Computed values

We ran r2SCAN meta-GGA on the (010) surface of Ge2Si5C (space group Cm) (9.2 Å film) and found that its surface formation energy is 1.0 J m-2. When rhombohedral Ta2W2O11 (space group R-3m, #166) is calculated with DD-r2SCANH, the calculated widest gap in the density of states around EF is 5.415 eV and the calculated highest occupied to lowest unoccupied eigenvalue gap is 5.415 eV. When the (100) face of tetragonal HfCu4Zn4 (space group I4/mmm, #139) (4.2 Å slab) is calculated with DFT (PBEsol) (remark: doubtful), the work function is 4.5 eV. When Ta(Ti) (5-fold site) in hexagonal Ti5P3 (space group P6_3/mcm, #193) (1 out of 20) is calculated with HSE06 hybrid DFT, the substitution energy is 0.6 eV. When neutral Al(Ti) (next to 6 Al, 1 Pt and 7 Ru) in rhombohedral Ti2Ru4PtAl3 (space group R3m, #160) (30-atom host supercell, chemical potentials taken from the elemental phases) is calculated with r2SCAN+SOC (remark: doubtful: it includes the strain energy of another functional's geometry), the formation enthalpy is 0.4 eV. When Co(W) in tetragonal tungsten(VI) oxide (space group P4/ncc, #130) (1 out of 8) is calculated with r2SCAN meta-GGA, the unit cell dimension a is 5.354 angstrom, the unit cell dimension c is 7.433 angstrom, the mean distance between the dopant and its 5 nearest neighbours is 1.801 angstrom and the atomic volume change ΔΩ/Ω0 is -1.618 %. We ran DFT (PBEsol) on LaBS3 (space group P21/m) and found that its harmonic mean of the directional hole effective masses is 0.531 m0, its GH is 17.15 GPa, its Young's modulus E in the Hill approximation is 45.85 GPa, its Poisson's ratio (Hill) is 0.337 and its aggregate compressional wave velocity VP is 4.226 km s⁻¹. We ran HSE06 hybrid DFT on the (11-20) face of rhombohedral AuSn2Sb (space group R3m, #160) (4.1 Å slab) and found that its work function is 4.8 eV. We ran r2SCAN-L on Pt4PdS8 (space group R-3m) and found that its D(E) averaged from about 0.4 eV below to about 0.4 eV above EF is 0.186 states/eV per atom. When CsVSSe2 (space group P-1) is calculated with r2SCAN+rVV10 (remark: doubtful: it includes the strain energy of another functional's geometry), the formation energy is -1.1 eV/atom. When the (10-10) face of trigonal Y3Zn2Ga (space group P-3m1, #164) (8.6 Å slab) is calculated with r2SCAN meta-GGA, the surface formation energy is 1.2 J m-2. We ran PET-MAD-S 1.6 (machine-learned potential) on Mo(Ta) (site 3 of 3) in trigonal VTaC2 (space group P3, #143) (1 out of 9) and found that its substitution energy is 0.6 eV. We ran HSE06 hybrid DFT on Zn(Mg) in monoclinic magnesium sesquicarbide (Mg2C3) (space group C2/m, #12) (1 out of 24) and found that its substitution energy is 1.5 eV. We ran DFT (PBEsol) on the (11-20) face of rhombohedral potassium hydrogen sulfide (KHS) (space group R3m, #160) (12.3 Å slab) (remark: doubtful: this method may have relaxed the cell to another structure than the given one) and found that its surface formation energy is 0.2 J m-2. When orthorhombic EuFeO3 (space group Pnma, #62) is calculated with r2SCAN meta-GGA (remark: not the ground state), the net spin moment is 2.1 μ_B/atom. In experiments on EuFeO3 (Pnma), the saturation moment per atom is 0.008 μB (orthoferrite, in a saturating field, weak ferromagnetic moment of canted antiferromagnet). When the (100) face of monoclinic Sr2Pt2Al3 (space group C2/m, #12) (4.9 Å slab) is calculated with SOGGA (remark: doubtful), the D(E) averaged from about 0.2 eV below to about 0.2 eV above EF is 0.569 states/eV per atom. We ran HSE06 hybrid DFT on Cu(Ta) (3-fold site) in ε-tantalum nitride (space group P-62m, #189) (1 out of 18) and found that its D(E) averaged from about 0.4 eV below to about 0.4 eV above EF is 0.148 states/eV per atom. We ran rev-vdW-DF2 on the (11-20) face of hexagonal TiAuAl (space group P-6m2, #187) (6.5 Å slab) (remark: doubtful: it includes the strain energy of another functional's geometry) and found that its surface formation energy is 1.9 J m-2. We ran MACE-MPA-0 (machine-learned potential) on trigonal Hf3W3C4Si2 (space group P3m1, #156) and found that its C44 is 142.6 GPa and its Poisson's ratio (Hill) is 0.280. When a neutral Ti vacancy (site 2 of 3) in Ti4CoCu3 (space group I4mm) (32-atom cell, from the pure elements) is calculated with PET-OMAD-S (machine-learned potential), the formation enthalpy is 2.5 eV. When the (11-20) face of hexagonal Fe2Co (space group P-6m2, #187) (4.9 Å slab) is calculated with HSEsol (remark: doubtful), the work function is 4.2 eV. When a neutral In vacancy in AgAu2InSb2 (space group P-4m2) (24-atom cell, from the pure elements) is calculated with HSE06 hybrid DFT (remark: doubtful: it includes the strain energy of another functional's geometry), the formation enthalpy is 0.3 eV. When a neutral O vacancy (next to 2 Ir and 1 Ru) in RuIrO4 (space group Cmmm) (24-atom cell) is calculated with r2SCAN meta-GGA, the mean outward relaxation of the nearest neighbours around the defect is -0.091 angstrom and the maximum host-atom displacement is 0.098 angstrom. We ran DFT (PBEsol) on neutral V(Sc) in rhombohedral YSc2N (space group R-3m, #166) (36-atom host supercell, chemical potentials taken from the elemental phases) and found that its formation enthalpy is 3.1 eV. When the (110) surface of Fe5WSi4 (space group P4/mmm) (7.7 Å film) is calculated with DFT (PBEsol), the surface formation energy is 2.6 J m-2. We ran r2SCAN+rVV10 on tetragonal Y2NBi (space group P4/nmm, #129) and found that its V/N is 23 Å³ per atom. We ran HSE06 hybrid DFT on Cd substituting for Zn in Y2Pd4ZnSi3 (space group P-4m2) (1 in 4) and found that its D(E) averaged from about 0.4 eV below to about 0.4 eV above EF is 0.426 states/eV per atom. When Pd(V) in orthorhombic indium vanadate (InVO4) (space group Cmcm, #63) (1 out of 6) is calculated with r2SCAN meta-GGA, the net μ_spin per cell is 1 Bohr magnetons and the maximum atom-resolved spin moment is 0.353 Bohr magnetons. When tetragonal Sr4SbAsBr2 (space group I-4m2, #119) is calculated with DFT (PBEsol), the transverse sound velocity vt of the polycrystalline aggregate is 2.050 km s⁻¹, the θD^el is 210.2 K and the harmonic mean of the directional hole effective masses is 0.433 m0. We ran WC on InSn2Te4 (space group I-42d) and found that its D(E) averaged from about 0.4 eV below to about 0.4 eV above EF is 0.325 states/eV per atom. We ran r2SCAN+D3(BJ) on a sheet of epsilon-InSe (space group P-6m2) (1 layer) and found that its CBM depth below vacuum is 4.2 eV. In the lab, InSe (layered, R3m) shows an electron affinity of 4.45 eV (few layers). When HfNbTi2O8 (space group Cmmm) is calculated with DFT (PBEsol), the aggregate compressional wave velocity VP is 7.660 km s⁻¹, the transverse sound velocity vt of the polycrystalline aggregate is 4.058 km s⁻¹ and the θD^el is 603.0 K.